Calculated properties

When ordered Cd₀.₂Mg₀.₈S₀.₈Se₀.₂ [I4̄m2, no. 119] (-1.5% biaxial strain in the (110) plane) is calculated with PBEsol+D3, the V/N is 23 Å^3/atom.
We ran DFT (LDA) on GeLiPdY [F4̄3m, no. 216] and found that its V/N is 16 Å^3/atom.
We ran DFT-PBEsol on Sn4Ge7Si [P3m1] (-2% biaxial strain in the (0001) plane) and found that its V/N is 25 Å^3/atom.
When LaO₆PbSb [P312, no. 149] (-1% biaxial strain in the (11-20) plane) is calculated with DFT-PBEsol, the V/N is 15 Å^3/atom.
We ran MACE-MPA-0+D3(BJ) (machine-learned potential) on HfO₄Si [I4₁/amd, no. 141] (+3% biaxial strain in the (001) plane) and found that its V/N is 11 Å^3/atom. When unstrained HfO4Si (I41/amd) is measured, the volume is 10.73 Å³/atom (diffraction).
We ran DFT (r2SCAN) on C₂TaV₂ [R3̄m, no. 166] and found that its V/N is 11 Å^3/atom.
We ran hybrid DFT (HSE06) on MoRuNi2 [I4/mmm] and found that its V/N is 12 Å^3/atom.
When BiFe₂O₈Sb [Immm, no. 71] is calculated with r²SCAN+rVV10, the V/N is 11 Å^3/atom.
We ran SOGGA on AgAlZr [P6̄m2, no. 187] (-1.5% uniaxial strain along [0001]) and found that its V/N is 18 Å^3/atom.
We ran DFT (r2SCAN) on CuAl2-type NiTa₂ [I4/mcm, no. 140] and found that its V/N is 15 Å^3/atom. In experiments on NiTa2 (I4/mcm), the volume is 15.69 Å³/atom (diffraction).
We ran hybrid DFT (HSE06) on CaIn₂Sb [C2/m, no. 12] and found that its V/N is 27 Å^3/atom.
We ran CHGNet 0.3.0 (machine-learned potential) on B2 AlRh and found that its V/N is 14 Å^3/atom.
We ran DFT (LDA) on CdPd₂Pt [P4/mmm, no. 123] and found that its V/N is 15 Å^3/atom.
When GaLaNi₂ [R3̄m, no. 166] is calculated with r²SCAN-L, the V/N is 18 Å^3/atom.
We ran DFT (LDA) on SrNiGe3 [I4mm] and found that its V/N is 18 Å^3/atom.
We ran HSEsol on AlBaCu₂ [R3̄m, no. 166] (+2.25% uniaxial strain along [0001]) and found that its V/N is 23 Å^3/atom.
We ran PET-OMAD-S (machine-learned potential) on ordered Sc₀.₅Al₀.₅N [P4/nmm, no. 129] and found that its V/N is 10 Å^3/atom.
We ran r²SCAN+SOC on BiCsF₆Rb₂ [R3, no. 146] (-0.5% biaxial strain in the (0001) plane) and found that its V/N is 23 Å^3/atom.
When Al₃MnRh₂ [P4/mmm, no. 123] (+2% biaxial strain in the (110) plane) is calculated with MS1, the V/N is 13 Å^3/atom.
When O₆OsRuSr [P312, no. 149] is calculated with HISS, the V/N is 14 Å^3/atom.
When Y6CN2O3 [C2/m] is calculated with DFT (r2SCAN), the V/N is 15 Å^3/atom.
We ran DFT (LDA) on BeHgSe₃Zn [Imm2, no. 44] and found that its V/N is 22 Å^3/atom.
When Zn5Cu4 [I4/mmm] is calculated with hybrid DFT (HSE06), the V/N is 13 Å^3/atom.
When ordered Hf₀.₇₅Zr₀.₂₅O₂ [P4̄m2, no. 115] is calculated with DFT (LDA), the V/N is 11 Å^3/atom.